First-principles data

r2SCAN meta-GGA run on Al2SiO5 [C2/c] finished: volume per atom = 8.4 Å³/atom; vs experimental value: Al2SiO5 (P-1): volume 9.19 Å³/atom (diffraction)
r2SCAN meta-GGA run on Ir3Cr2 [P-3m1], no spin finished: volume per atom = 13.2 Å³/atom
r²SCAN+rVV10 run on SnMgFr2Te4 [I-42m] finished: volume per atom = 40.3 Å³/atom
r²SCAN+rVV10 run on LiCaI3 [R3c] finished: volume per atom = 35.0 Å³/atom
r2SCAN meta-GGA run on Sn2PtRuTa2 [P-4m2] finished: volume per atom = 19.9 Å³/atom
r²SCAN+rVV10 run on Hf4As3Te2 [R3m] finished: volume per atom = 23.0 Å³/atom
r²SCAN+rVV10 run on CrBaRb2I6 [P21] finished: volume per atom = 42.3 Å³/atom
r2SCAN meta-GGA run on rock-salt titanium monocarbide [Fm-3m] finished: volume per atom = 10.1 Å³/atom; vs experimental value: volume 10.13 Å³/atom (diffraction)
r²SCAN+rVV10 run on GdBrF [R3m] finished: volume per atom = 21.6 Å³/atom
r²SCAN+rVV10 run on PbIF [P4/nmm] finished: volume per atom = 26.3 Å³/atom; vs experimental value: volume 26.33 Å³/atom (293 K, diffraction)
r2SCAN meta-GGA run on Rb4OI2 [I4/mmm] finished: volume per atom = 40.3 Å³/atom
r²SCAN+rVV10 run on K7Si3C32F21 [P3] finished: volume per atom = 12.8 Å³/atom